Al2AuGeSr in I4mm
functional: DFT (PBEsol)
formation energy: -0.6 eV/atom

O4SnTi in P212121, in the unit cell of TiVO4
functional: HSE06 hybrid DFT
calculated smallest direct gap: 4.668 eV

TaW7 in Cmmm
functional: GFN1-xTB (tight binding)
bulk modulus: 327 GPa

ordered Cd0.4Mg0.6S0.6Se0.4 in Imm2, (010)-plane biaxial strain: -0.8%
functional: r2SCAN meta-GGA
lattice constant a: 4.110 Å
lattice constant b: 4.190 Å
lattice constant c: 28.82 Å
density: 3.692 g/cm³
mean distance to the nearest neighbour: 2.491 Å
shortest distance from Cd to its first shell of neighbours: 2.552 Å

C6F4S4 in P21/c
functional: evGW@r2SCAN
calculated smallest direct gap: 3.560 eV

InO3Sn in P-31m, (0001)-plane biaxial strain: -2.4%
functional: DFT (PBEsol)
onset of strong absorption (10 per μm): 2.734 eV
reflectance at 589 nm: 16.74 %
refractive index at 589 nm: 2.353
extinction coefficient at 589 nm: 0.250
refractive index at 193 nm: 1.759
extinction coefficient at 193 nm: 0.783

Co3Pu4Y in I4/mcm
functional: SevenNet-0 (machine-learned potential)
remark: doubtful: it relaxed to a cell whose proportions differ from the given one's by over 8%
volume: 20 Å³/atom

cobalt mononitride in Fm-3m
functional: RPA@r2SCAN
energy relative to the zinc blende structure: 144.1 meV/atom

Ga3Mg2Ni in R-3m
functional: SevenNet-l3i5 (machine-learned potential)
shear modulus (Hill average): 23.15 GPa
Young's modulus (Hill average): 63.47 GPa
elastic constant C11: 104.7 GPa
elastic constant C12: 66.93 GPa
elastic constant C13: 64.56 GPa
elastic constant C33: 142.6 GPa

ordered SnS1.5Se0.5 in Fmm2, P = 12 GPa
functional: r2SCAN+D3(BJ)
lattice constant a: 6.458 Å
lattice constant b: 9.470 Å
lattice constant c: 7.493 Å
density: 5.980 g/cm³
mean distance to the nearest neighbour: 2.460 Å
mean distance from the Sn site to its 10 nearest neighbours: 2.880 Å

O3RbSn2Tl in R-3m
functional: HSE06 hybrid DFT
onset of strong absorption (10 per μm): 2.253 eV
reflectance at 589 nm: 24.03 %
refractive index at 589 nm: 2.921
extinction coefficient at 589 nm: 0.082
refractive index at 193 nm: 1.678
extinction coefficient at 193 nm: 0.853

In6TeSe2S3 in P3m1, -2% uniaxial strain along [11-20]
functional: r2SCAN+D3(BJ)
energy relative to the unstrained cell: 2.402 meV/atom
uniaxial stress, positive in tension: -1.327 GPa

C18H10Cl2O2Se2 in P21/c
functional: HSE06+D3
calculated band gap: 1.9 eV

rocksalt tantalum mononitride
functional: DFT (PBEsol)
density of states within about 0.2 eV of the Fermi level: 0.408 states/eV per atom
mean Fermi velocity: 9.952 10⁵ m/s

Cu2Ni3Sn2 in Cm
functional: HSE06 hybrid DFT
volume: 15 Å³/atom

C4H12Br4CuN2 in C2/c
functional: DFT-LDA
volume: 11 Å³/atom

SrLa2Pd9 in R-3m, at 4 GPa
functional: DFT (PBEsol)
calculated band gap: 0.0 eV

Ni4PtSr in P-6m2
functional: OFR2
magnetic moment: 0.4 μB/atom

SrCu2O2 in I41/amd
functional: evGW@r2SCAN
calculated band gap: 3.3 eV
measured: band gap 3.3 eV (tetragonal, direct)

CuGa2PtSr in P4/nmm, (001)-plane biaxial strain: +1.5%
functional: r2SCAN meta-GGA
lattice constant a: 4.475 Å
lattice constant c: 9.736 Å
density: 8.273 g/cm³
mean distance to the nearest neighbour: 2.666 Å
shortest distance from Sr to its first shell of neighbours: 3.269 Å
longest distance from Sr to its first shell of neighbours: 3.755 Å

LiRu3Y2 in R-3m
functional: r2SCAN meta-GGA
density: 7.648 g/cm³
mean distance to the nearest neighbour: 2.783 Å
lattice constant a: 5.253 Å
lattice constant c: 13.30 Å
mean distance from the Li site to its 6 nearest neighbours: 2.685 Å

UNCl in P4/nmm, +3% uniaxial strain along [001]
functional: v2-sregTM
remark: doubtful
density of states within about 0.2 eV of the Fermi level: 0.783 states/eV per atom
spin polarisation near the Fermi level: 100 %

Cr3Cu2S8Ta in R-3m, ↑↑↓ spin order
functional: DFT-LDA
magnetic moment: 0.2 μB/atom

ordered Ge1.25Si1.75C in Pm, P = 5 GPa
functional: DFT (PBEsol)
volume: 15 Å³/atom

NaO4U in R-3m, (0001)-plane biaxial strain: +3.6%
functional: DFT (PBEsol)
density of states within about 0.2 eV of the Fermi level: 0.457 states/eV per atom
mean in-plane stress, positive in tension: 9.084 GPa

CuInSn2O6 in R3, +2% uniaxial strain along [11-20]
functional: MACE-MPA-0 (machine-learned potential)
energy relative to the unstrained cell: 2.604 meV/atom
uniaxial stress, positive in tension: 3.300 GPa

Fe4InTi3 in P4/mmm
functional: SevenNet-l3i5 (machine-learned potential)
bulk modulus: 192 GPa

ordered Hg0.4Cd0.6S0.8Te0.2 in R3m
functional: SOGGA
volume: 26 Å³/atom

ordered Ba0.5Ca0.5AgAs in P-3m1, [11-20] axis strained uniaxially by -0.75%
functional: r2SCAN meta-GGA
energy relative to the unstrained cell: 0.466 meV/atom
uniaxial stress, positive in tension: -0.762 GPa

gadolinium copper oxide in I4/mmm, -2.4% strain along [100], no Poisson relaxation
functional: r2SCAN meta-GGA
calculated band gap: 0.0 eV
measured: unstrained Gd2CuO4 (I4/mmm): optical gap 1.36 eV

C7Ge8Si in P3m1, (0001)-plane biaxial strain: +0.8%
functional: r2SCAN meta-GGA
density of states within about 0.4 eV of the Fermi level: 0.226 states/eV per atom

gallium orthophosphate in P6222
functional: evGW@r2SCAN
calculated smallest direct gap: 9.044 eV
measured: GaPO4 (P3121): band gap 7.1 eV